Calculated properties

Calculations on Li5In4 (space group P-3m1) (+1.6% uniaxial strain along [11-20]) with DFT (r2SCAN) yield a density of electronic states g(E) within roughly 0.2 eV on either side of the Fermi level of 0.159 states/eV per atom, an E(ε) − E(0) of 0.708 meV/atom and a uniaxial tensile stress (negative in compression) of 1.042 GPa. Calculations on rock-salt YN (space group Fm-3m) with revPBE yield a computed E_gap of 0.2 eV. In experiments on it, the band gap is 1.5 eV. With EAM (force field), we obtain for MoCo2 (space group Fd-3m) (biaxial ε_∥ = -1.2%, (001) plane) an E(ε) − E(0) of 2.769 meV/atom and an average in-plane stress (σ_xx + σ_yy)/2 (tensile > 0) of -2.874 GPa. Calculations on Pb2SSe (space group R-3m) (biaxial ε_∥ = +3%, (11-20) plane) with DFT (PBEsol) yield an atomic volume of 29 Å3/atom. With PET-OMat-S (machine-learned potential), we obtain for Mn6SnGe (space group P4/mmm) (remark: not the ground state) an atomic volume of 13 Å3/atom. With DFT (PBEsol), we obtain for fluorite-type GeO2 an enthalpy of formation of -1.1 eV/atom. Measurements on GeO2 (phase not stated) find a formation enthalpy of -538 kJ/mol (298 K). Calculations on Co3InN (space group Pm-3m) with DFT (PBEsol) yield a density of electronic states g(E) within roughly 0.2 eV on either side of the Fermi level of 0.663 states/eV per atom, a spin polarization near the Fermi level of -30.82 %, a maximum site-projected spin moment of 0.867 μB, a direction-averaged Drude plasma frequency of 3.361 eV and a directionally averaged resistivity–mean free path product of 12.53 10⁻¹⁶ Ω m². Calculations on Hf4ZrCN4 (space group Imm2) (-2.4% biaxial strain in the (001) plane) with LAK yield a density of electronic states g(E) within roughly 0.2 eV on either side of the Fermi level of 0.261 states/eV per atom. Calculations on SnSi5C6 (space group Cm) (biaxial ε_∥ = -1.2%, (001) plane) with DFT (r2SCAN) yield a distance from tin to the furthest atom in its first coordination sphere of 2.124 angstrom and a strain component in the direction normal to (001) of 0.559 %. Calculations on NbMoN2 (space group P-6m2) (at a pressure of 7.5 GPa) with DFT (PBEsol) yield a wavenumber of the lowest-lying optical phonon at the Brillouin zone centre (negative if imaginary) of 193.0 cm⁻¹. Calculations on NaMnGeO4 (space group Cmcm) with PBE+U yield an a-axis length of 5.636 angstrom, a b lattice parameter of 8.672 angstrom and a c-axis lattice parameter of 6.858 angstrom. Calculations on TiSiC2 (space group P3m1) (biaxial ε_∥ = +2%, (0001) plane) with DFT (r2SCAN) (remark: doubtful) yield a directional harmonic mean hole mass ⟨1/m_h*⟩⁻¹ of 0.658 m₀. With DFT (r2SCAN), we obtain for cubic CaHfO3 a density of 6.508 g/cm3, a mean NN distance of 2.210 angstrom, an a-axis length of 4.082 angstrom and an average distance from the Hf site to its 6 nearest neighbors of 2.041 angstrom. With PET-OMat-S (machine-learned potential), we obtain for LiFePO4 (space group Pnma) (remark: not the ground state) an atomic volume of 11 Å3/atom. Experiment gives it a volume of 10.41 Å³/atom (diffraction). Calculations on BiTeF (space group P6_3mc) with DFT (LDA) yield a directional harmonic mean hole mass ⟨1/m_h*⟩⁻¹ of 0.365 m₀. With HSE06@PBE, we obtain for SrPbAsI (space group Pmm2) a computed E_g (direct) of 1.663 eV.